r2SCAN+rVV10 run on tetragonal Sn(O2)2 (I4_1/amd) finished: mean atomic volume = 15.4 Å³ per atom
r2SCAN+U run on Fe-langasite Sr3Fe3NbSi2O14 finished: shear elastic modulus = 36 GPa, E-modulus = 96 GPa
HSEsol run on cubic BaYMnH6 (F-43m) finished: calculated band gap E_g = 1.96 eV
anisotropic Eliashberg theory in r2SCAN run on orthorhombic Ba5O4 (Immm), spin-orbit: if heavy finished: superconducting transition temperature from anisotropic Eliashberg theory in r2SCAN, including any correction for spin-orbit coupling = 0.3 K
r2SCAN+rVV10 run on orthorhombic Ba2MgAsP (Cmc2_1) finished: shear elastic modulus = 24 GPa, E-modulus = 59 GPa
hybrid DFT (HSE06) run on trirutile V2WO6 finished: calculated lowest direct bandgap = 2.17 eV, calculated band gap including spin-orbit coupling = 2.11 eV
DFT (r2SCAN) run on tetragonal PaBeCSb (P4/nmm) finished: mean atomic volume = 18.7 Å³ per atom
r2SCANh run on chalcopyrite beryllium silicon nitride finished: ΔE_f = -1.42 eV/atom
DFT (r2SCAN) run on cubic Sc3ZnN (Pm-3m) finished: crystal density = 4.21 g/cm3, decomposition energy (negative if stable) = 11 meV/atom, cohesive energy E_c = 4.77 eV/atom, DOS at E_F = 0.23 per eV per atom
DFT (r2SCAN) run on Tc2Os3C (P-6m2) finished: calculated band gap E_g = 0.00 eV
strained cells' stresses (r2SCAN) run on rhombohedral SrThN2 (R-3m), temperature: 600, bands: hse06, carriers: holes, doping: 19 finished: longitudinal elastic constant supplied to AMSET = 220 GPa
HSE06 with spin-orbit coupling run on ZnGa2SiAs4 (I-4), donors: 5, acceptors: 5, bias: 0.3 finished: calculated excess of the smallest direct bandgap over the fundamental bandgap = 0.02 eV, m*_DOS,e (n side) = 0.35 m₀
r2SCAN+U run on orthorhombic Ca2FeOsO6 (Pna2_1) finished: calculated lowest direct bandgap = 1.30 eV, calculated band gap including spin-orbit coupling = 0.99 eV; vs experimental value: Ca2FeOsO6 (P21/c): band gap = 1.2 eV
Boltzmann equation in PET-MAD, on a structure that the potential relaxed and DFT didn't run on orthorhombic ZnAlON (Pmm2), temperature: 300, grain: 20 finished: proportion of lattice thermal conductivity due to interband phonon tunnelling at 300 K (Boltzmann transport, machine-learned interatomic potential) = 0.22 %, MLIP-BTE ratio of four-phonon to total scattering for heat-conducting modes at T = 300 K = 7.2 %, phonon mean free path at 50% cumulative lattice thermal conductivity at 300 K (BTE, machine-learning potential) = 134.4 nm, lattice thermal conductivity κ_a at 300 K (Boltzmann transport, ML potential) = 51.23 W/m-K, lattice contribution to the thermal conductivity along b at 300 K (Boltzmann transport, ML interatomic potential) = 61.72 W/m-K, lattice thermal conductivity along [001] at 300 K obtained by solving the BTE with MLIP force constants = 33.50 W/m-K
r2SCAN, quasi-harmonic to first order run on YRh(BO3)2 (R-3) finished: r2SCAN thermal pressure coefficient at 300 K = 1.69 MPa/K, linear thermal expansion coefficient along the a axis at 300 K (r2SCAN) = 0.8 ppm/K, axial thermal expansivity along b at T = 300 K from r²SCAN = 0.8 ppm/K, r²SCAN linear thermal expansion coefficient α_c at 300 K = 8.4 ppm/K
Boltzmann equation in r2SCAN run on ScSbO4 (Cmmm), temperature: 300 finished: average κ_L at 300 K (BTE, r2SCAN) = 34.41 W/m-K, lattice thermal conductivity along the least conductive direction at 300 K (BTE, r2SCAN) = 20.15 W/m-K, ratio of κ_L in the most conductive direction to that in the least conductive at 300 K (Boltzmann transport, r²SCAN) = 2.60, average relative linewidth ⟨Γ/ω⟩ at 300 K from the r2SCAN phonon Boltzmann equation = 0.94 %, relative coherence contribution to the lattice thermal conductivity at 300 K (BTE, r2SCAN) = 0.78 %
DFT (r2SCAN) run on BaCu9Zn4 (I4/mcm) finished: 300 K resistivity of 8-nm-wide square nanowires calculated with the r²SCAN functional = 22.9 uOhm cm
AMSET (on r2SCAN's bands) run on perovskite sodium magnesium hydride, wavelength: 193, thickness: 2000, diameter: 80, bias: 5, gap: HSE06, bands: semilocal finished: μ_e in the photodiode = 74.8 cm²/Vs, photodiode hole mobility μ_h = 28.3 cm²/Vs
DFT (r2SCAN) run on trigonal MgAs2O6 (P-31m), temperature: 300 finished: lattice thermal conductivity along the c axis at 300 K (BTE, r2SCAN) = 9.35 W/m-K
r2SCAN+rVV10 run on orthorhombic CsGd2AgS4 (Cmcm) finished: incompressibility = 55 GPa
DFT (r2SCAN) run on Fe5Pd7Se8 (Pm) finished: total magnetic moment per atom = 0.00 μ_B/atom
Boltzmann equation in PET-MAD, on a structure that the potential relaxed and DFT didn't run on Sc2Pt2BiSb (P-4m2), temperature: 300, grain: 50 finished: mean phonon thermal conductivity κ_ph at 300 K from the Peierls-Boltzmann equation with a learned interatomic potential = 9.98 W/m-K, phonon thermal conductivity in the direction of highest conductivity at 300 K from Boltzmann transport calculations with an ML potential = 10.31 W/m-K, phonon thermal conductivity κ_ph in the direction where it is lowest, from the Boltzmann equation with an ML potential at 300 K = 9.34 W/m-K, κ_L anisotropy (max/min) at 300 K from the phonon BTE with an ML potential = 1.10, mean phonon thermal conductivity κ_ph at 300 K for isotopically pure material (Boltzmann transport, machine-learned force field) = 10.02 W/m-K, average phonon broadening relative to mode frequency at 300 K from the BTE with a machine-learning force field = 0.61 %
DFT (PBEsol) run on Ba16NiZn2Si29 (Pmm2) finished: total magnetic moment per atom = 0.00 μ_B/atom
DFT (r2SCAN) run on cubic NiPd3Cu4 (Im-3m) finished: ΔE_f = -0.04 eV/atom